DFT results

crystal  symmetry  theory  remark  result  experimental value
orthorhombic AlCa2W  No. 51  DFT (r2SCAN)  the magnetic order is undecided  site magnetic moment (max.) 0.03 Bohr magnetons; Js 0.01 T; spin polarization ratio at the Fermi energy (absolute value) 4 %  -
CaSc2Ni  Pmc21  DFT (r2SCAN)  -  average volume per atom 25 Å3/atom  -
Be3SiB2  Pn-3m  DFT (r2SCAN)  -  ΔHf 0.0 eV per atom  -
orthorhombic cobalt diselenide (CoSe2)  No. 62  DFT (r2SCAN)  -  ΔHf -0.3 eV per atom  CoSe2 (phase not stated): formation enthalpy = -118.4 kJ/mol (298.15 K, direct synthesis calorimetry)
Bi2Mn4O9  C2/c  hybrid DFT (HSE06)  -  site magnetic moment (max.) 3.34 Bohr magnetons; Js 0.00 T; E(lowest non-FM order) − E(FM) -45 meV per magnetic atom  -
orthorhombic CoN4VY2  No. 47  DFT (r2SCAN)  -  site magnetic moment (max.) 1.31 Bohr magnetons; Js 0.00 T; spin polarization ratio at the Fermi energy (absolute value) 0.00 %; E(lowest non-FM order) − E(FM) -17 meV per magnetic atom  -
trigonal Bi5Ge2  No. 143  r2SCAN+rVV10  -  average volume per atom 33 Å3/atom  -
W2Te3  C2/m  r2SCAN+rVV10  -  ΔHf 0.0 eV per atom  -
rhombohedral C3Cr5Mg2  No. 166  DFT (r2SCAN)  the magnetic order is undecided  site magnetic moment (max.) 2.06 Bohr magnetons; Js 0.00 T; spin polarization ratio at the Fermi energy (absolute value) 0.00 %  -
tetragonal Ag5Ba2O6  No. 123  DFT (r2SCAN)  -  magnetization M 0.0 μ_B/atom  -
tetragonal C2NiTh2  No. 139  DFT (r2SCAN)  -  computed band gap Eg 0.0 eV  -
CdTi2Te4  Fd-3m  DFT (r2SCAN)  -  D_calc 5.70 g/cc; formation energy with respect to competing phases 50 meV per atom; atomization energy per atom 3.51 eV per atom; DOS(EF) 0.34 per eV per atom  -
trigonal BaNi9  No. 147  DFT (r2SCAN)  -  average volume per atom 15 Å3/atom  -
hexagonal CuLu3O5  No. 193  DFT (r2SCAN)  -  magnetization M 0.0 μ_B/atom  -
trigonal Cd4Cl4CuH3O4  No. 156  r2SCAN+rVV10  -  D_calc 4.89 g/cc; formation energy with respect to competing phases 56 meV per atom; atomization energy per atom 3.28 eV per atom  -
hexagonal Al9BaFe2  No. 191  DFT (r2SCAN)  -  D_calc 3.76 g/cc; formation energy with respect to competing phases -11 meV per atom; atomization energy per atom 3.91 eV per atom; DOS(EF) 0.46 per eV per atom  density = 3.64 g/cm³ (single crystal, measured density)
Y4InN5  C2/m  AFQMC on the volume (with the RPA's size correction)  -  volume from auxiliary-field quantum Monte Carlo 14.19 Å3/atom; relative AFQMC correction to the equilibrium volume -0.6 %; B0 (AFQMC) 171 GPa  -
ZnCrTiSe3S  P41  r2SCAN+rVV10  -  average volume per atom 20 Å3/atom  -
tetragonal BInMnO5  No. 100  r2SCAN+U  -  ΔHf -1.9 eV per atom  -
InOsO4  P21212  DFT (r2SCAN)  -  bulk modulus 205 GPa  -
monoclinic Nb2Se  No. 12  DFT (r2SCAN)  -  average volume per atom 19 Å3/atom  volume = 18.51 Å³/atom (diffraction)
monoclinic Te6Ti5  No. 12  r2SCAN+rVV10  -  ΔHf -0.8 eV per atom  -
orthorhombic Ag2O5PtZr  No. 62  DFT (r2SCAN)  -  D_calc 8.09 g/cc; formation energy with respect to competing phases 67 meV per atom; atomization energy per atom 4.92 eV per atom  -
ScGa5As  Cm  DFT (r2SCAN)  -  average volume per atom 20 Å3/atom  -